Computed values

When Cu2ZnVS4 [I-4] is calculated with PBEsol+DMFT, the largest lasting moment of a d shell in the paramagnet is 1.273 μB, the largest instantaneous moment of a d shell is 2.080 μB and the mass enhancement of the quasiparticles is 2.397.

Experiment gives C4H3F2N (Pbca) at ambient pressure a volume of 10.40 Å³/atom (120 K, diffraction). We ran rVV10 on orthorhombic C4H3F2N [No. 61] (at 2 GPa) and found that its volume is 9.1 Å³/atom.

Experiment gives unstrained KAuPSe3 (C2/m) a band gap of 1.93 eV (powder, 295 K, diffuse reflectance absorption edge). We ran ωB97X on KAuPSe3 [C2/m] (+2.4% uniaxial strain along [100], other dimensions held) and found that its computed band gap is 6.53 eV.

We ran SCAN+rVV10 on orthorhombic Pd1 Pt1 [No. 59] and found that its density of states within about 0.2 eV of the Fermi level is 1.728 states/eV per atom and its mean Fermi velocity is 2.914 10⁵ m/s.